Calculated properties

Ca2Al2Te5 (P-3m1), (0001) biaxial strain, ε = +0.8%; HSE06+D3; lattice constant a: 4.363 Å; lattice constant c: 18.19 Å; density: 4.275 g/cm³; mean distance to the nearest neighbour: 2.757 Å; shortest distance from Te to its first shell of neighbours: 2.503 Å; longest distance from Te to its first shell of neighbours: 3.145 Å
Au3AgIn3Sb2 (I-4m2), (110) biaxial strain, ε = -1%; r2SCAN meta-GGA; lattice constant a: 4.735 Å; lattice constant c: 19.23 Å; density: 9.917 g/cm³; mean distance to the nearest neighbour: 2.814 Å; shortest distance from Sb to its first shell of neighbours: 2.837 Å; longest distance from Sb to its first shell of neighbours: 3.396 Å
C16H10HgN4O2 (P-1), 2 GPa; r2SCAN+D3(BJ); lattice constant a: 4.514 Å; lattice constant b: 6.918 Å; lattice constant c: 10.67 Å; density: 2.662 g/cm³; mean distance to the nearest neighbour: 1.195 Å; shortest distance from Hg to its first shell of neighbours: 2.044 Å [experiment: C16H10HgN4O2 (P-1): a = 4.555, b = 7.537, c = 10.635 Å (single crystal, 85 K, single-crystal X-ray diffraction, on the paper's own axes)]
Mg2HgZnSe3S (Cm), at 1.5 GPa; HSE06 hybrid DFT; lattice constant a: 8.260 Å; lattice constant b: 8.285 Å; lattice constant c: 7.071 Å; density: 4.920 g/cm³; mean distance to the nearest neighbour: 2.437 Å; shortest distance from Se to its first shell of neighbours: 2.452 Å